DFT results

Crystal & Symmetry & Case & observed & Method & Remark & Result \\
\hline
zinc-blende TiSb & - & - & TiSb (P63/mmc): volume 22.91 Å³/atom (diffraction) & DFT (PBE) & - & volume 30.6 Å³ per atom \\
SiGeO4 & No. 113 & - & - & HSE06 hybrid DFT & - & calculated smallest direct gap 4.605 eV \\
Hf3SnO8 & No. 115 & P = 12 GPa & - & HSE03 & - & calculated smallest direct gap 4.112 eV \\
PtAgCuAl & Pmmm & +2% biaxial strain in the (001) plane & - & DFT (PBE) & - & DOS near EF (about ±0.2 eV) 0.392 states/eV per atom; ⟨vF⟩ 6.688 10⁵ m/s; ΔE vs. the undeformed cell 7.376 meV/atom; ⟨σ∥⟩ (tension positive) 3.788 GPa \\
TaNbCo4 & No. 164 & +2% biaxial strain parallel to (0001), zero out-of-plane strain & - & DFT (PBE) & - & total magnetic moment per atom 0.42 μ_B/atom \\
W3MoO12 & No. 25 & -1.2% strain applied along the [010] axis & - & DFT (PBE) & - & unit-cell parameter a 5.379 Å; unit-cell parameter b 10.57 Å; c 4.034 Å; crystal density 6.076 g cm⁻³; nearest-neighbor distance averaged over all atoms 1.828 Å; shortest O–X distance (X in the first shell) 1.715 Å \\
Sc6Ni7Zn8Al8 & No. 225 & - & - & DFT (PBE) & - & highest spin moment of any atom 0.000 μB \\
Mn2PtNi5 & P4/mmm & -1% uniaxial strain along [100] & - & DFT (PBEsol) & - & c 7.137 Å; crystal density 10.86 g cm⁻³; nearest-neighbor distance averaged over all atoms 2.484 Å; shortest Pt–X distance (X in the first shell) 2.532 Å; longest Pt bond length in the first coordination shell 2.586 Å; mean transverse strain ε_trans 0.373 % \\
MgGeN2 & No. 187 & - & - & PET-OMat-S (machine-learned potential) & - & elastic stiffness c44 133.0 GPa \\
ZrMoN2 & No. 123 & lattice parameters set to ZrTiN2 values & - & revPBE & - & DOS near EF (about ±0.2 eV) 0.631 states/eV per atom; ⟨vF⟩ 5.231 10⁵ m/s \\
Ba2CuSe3 & No. 174 & - & - & r2SCAN meta-GGA & - & DOS near EF (about ±0.2 eV) 0.997 states/eV per atom \\
TiGeO4 & No. 65 & +1.6% biaxial strain parallel to (001), zero out-of-plane strain & - & DFT (PBE) & without LO-TO splitting & highest Γ-point phonon frequency 736 1/cm \\
TaNi3 & Pmmn & +1.5% uniaxial strain along [001], other dimensions held & - & DFT (PBEsol) & - & DOS near EF (about ±0.2 eV) 0.637 states/eV per atom \\
Li2TaNbO6 & No. 146 & - & - & PBE0 & - & calculated smallest direct gap 5.705 eV \\
BaPbZr2O6 & Pmm2 & +4.5% shear strain between [001] and [100] & - & DFT (PBE) & - & calculated smallest direct gap 3.651 eV \\
MnCrAl2 & No. 225 & - & - & DFT-LDA & - & lowest Γ-point phonon frequency excluding acoustic modes (imaginary reported as negative) 223.2 1/cm \\